First-principles data

Q: What does mBEEF give for Sc2CrAuC [#123] (at 4 GPa)?
A: The magnetic moment is 0.48 μB per atom.

Q: What does SCAN+rVV10 give for Sr2Pd3Ge [#166]?
A: The formation energy from the elements is -0.74 eV per atom.

Task: estimate the HSE06 result for AgMg2AlTe4 [#121] (at 1.5 GPa).
Answer: computed VBM–CBM gap 2.79 eV

Task: estimate the PBEsol result for WO3 [#113] (-1.5% biaxial strain in the (100) plane).
Answer: lowest q = 0 optical phonon frequency ν_opt (minus sign if imaginary) 55.51 1/cm

Q: What does PET-OMAD-S (machine-learned potential) give for Ca2Ga3Si [#8]?
A: The bulk modulus B is 54 GPa.

Task: estimate the OFR2 result for Cr2Fe [#63].
Answer: magnetic moment 0.61 μB per atom

Task: estimate the PBEsol result for Pt4S7Te [#160] (on the lattice of Mo4S7Te).
Answer: lowest q = 0 optical phonon frequency ν_opt (minus sign if imaginary) 67.75 1/cm

Q: What does PBEsol give for LaCu2BiO2Te2 [P4mm] (remark: doubtful: the gap is so narrow that the bands may be crossed or inverted)?
A: The computed lowest direct band-gap energy E_dir is 0.146 eV.

Q: What does PBEsol give for La2Ni2SiP [#187]?
A: The lowest q = 0 optical phonon frequency ν_opt (minus sign if imaginary) is 84.15 1/cm, the ρ_ph(300 K) in the ab plane is 31.82 uOhm cm, the c-axis ρ_e-ph at room temperature is 510.8 uOhm cm, the λ_ep is 0.326 and the electronic mean free path at room temperature is 5.647 nm.

Task: estimate the HSE06 result for L12 MnNi3 [Pm-3m] (+2% uniaxial strain along [001], other dimensions held).
Answer: magnetic moment 1.47 μB per atom
As measured, unstrained MnNi3 (Cu3Au(L1_2) type, ordered, Pm-3m) has a saturation moment per atom of 1.1 μB (extrapolated to 0 K, highest reported value).

Task: estimate the HSE06 result for Pt2MgGa [#123].
Answer: formation energy from the elements -0.88 eV per atom

Task: estimate the evGW0@r2SCAN result for BeHg3S4 [I-42m] (+1% biaxial strain in the (001) plane).
Answer: computed VBM–CBM gap 1.37 eV

Task: estimate the HSE06+D3(BJ) result for NbSe2IBr [#2] (remark: doubtful).
Answer: hole conductivity effective mass (directional harmonic mean) 1.208 m₀

Q: What does PBEsol give for wurtzite BP (-3.6% uniaxial strain along [0001])?
A: The computed lowest direct band-gap energy E_dir is 2.489 eV.
When BP (F-43m) is measured, the smallest direct gap is 4.25 eV (film, photo- and electroreflectance).

Q: What does SCAN give for In2S2Se [#71]?
A: The computed VBM–CBM gap is 0.70 eV.

Task: estimate the PET-MAD-S 1.6 (machine-learned potential) result for Rb4ZnSb2 [R-3m].
Answer: C44 4.06 GPa, Poisson's ratio ν_H in the Hill approximation 0.252, polycrystalline P-wave velocity 2.490 km/s, speed of sound (shear waves, polycrystal) 1.433 km/s and elastic Debye temperature θ_D 130.8 K

Q: What does PET-OMat-S (machine-learned potential) give for Sc3C2 [#167] (remark: without LO-TO splitting)?
A: The maximum zone-center phonon frequency (no LO-TO splitting) is 532 1/cm.

Q: What does LDA give for TaSi4C5 [#156]?
A: The average volume per atom is 10.9 Å3/atom.

Task: estimate the r²SCAN result for RbCrTeS [#8].
Answer: magnetic moment 0.75 μB per atom

Task: estimate the PET-OMAD-S (machine-learned potential) result for MnP-type WP [Pnma].
Answer: average volume per atom 14.3 Å3/atom
Experiment gives it a volume of 14.39 Å³/atom (diffraction).

Q: What does HSE06 give for cubic double perovskite Ba2ZnWO6?
A: The average volume per atom is 13.4 Å3/atom.
Experimentally, Ba2ZnWO6 (Fm-3m) has a volume of 13.37 Å³/atom (diffraction).

Q: What does LDA give for AgGeSeS2 [#12] (+3% biaxial strain in the (001) plane)?
A: The computed VBM–CBM gap is 0.00 eV.

Q: What does AM05 give for Ba4SbBiO [#107]?
A: The average volume per atom is 36.3 Å3/atom.

Q: What does HISS+SOC give for Ca2CuAuZn4Sn2 [#38]?
A: The near-Fermi-level density of states (DOS, window half-width ≈ 0.4 eV) is 0.333 states/eV per atom and the alloy formation enthalpy from the I4mm parent compounds CaAuZn2Sn and CaCuZn2Sn is -3.163 meV/atom.

Task: estimate the vdW-DF3-opt2 result for AlPTe3Se [P1] (remark: doubtful: the gap is so narrow that the bands may be crossed or inverted).
Answer: computed VBM–CBM gap 0.10 eV

Q: What does LDA give for ZrCu2Ga [Fm-3m] (remark: without LO-TO splitting)?
A: The maximum zone-center phonon frequency (no LO-TO splitting) is 218 1/cm.

Task: estimate the r²SCAN result for LiCu3TiTe4 [P-43m] (+1.5% biaxial strain in the (111) plane).
Answer: static dielectric constant ε_0 9.6

Q: What does PET-MAD-S 1.6 (machine-learned potential) give for NaCd2InSe2S2 [Fmm2]?
A: The speed of sound (shear waves, polycrystal) is 1.653 km/s and the elastic Debye temperature θ_D is 183.6 K.

Task: estimate the r2SCAN+D3(BJ) result for Ge4SF6 [#146].
Answer: average volume per atom 17.8 Å3/atom

Q: What does optB88-vdW give for Ti2Pt2GeSi [#160] (remark: doubtful: it includes the strain energy of another functional's geometry)?
A: The formation energy from the elements is -0.88 eV per atom.

Task: estimate the MACE-MPA-0 (machine-learned potential) result for PdNiIn2 [Fm-3m].
Answer: lowest q = 0 optical phonon frequency ν_opt (minus sign if imaginary) 95.51 1/cm

Q: What does OFR2 give for CrNi5 [Cmmm] (remark: doubtful: it includes the strain energy of another functional's geometry)?
A: The formation energy from the elements is 0.01 eV per atom.